hexagonal terbium manganese gallium germanide TbMn6GaGe5 (P-6m2, hexagonal) by r2SCAN => volume 15 Å³ per atom
hexagonal potassium titanium arsenide KTi4As5 (P-6m2, hexagonal) by r2SCAN => volume 20 Å³ per atom
triclinic copper manganese oxide Cu2Mn5O12 (P-1, triclinic) by PBE => volume 11 Å³ per atom
beta-BiAsO4 by r2SCAN => volume 13 Å³ per atom; vs lab value: volume = 12.58 Å³/atom (diffraction)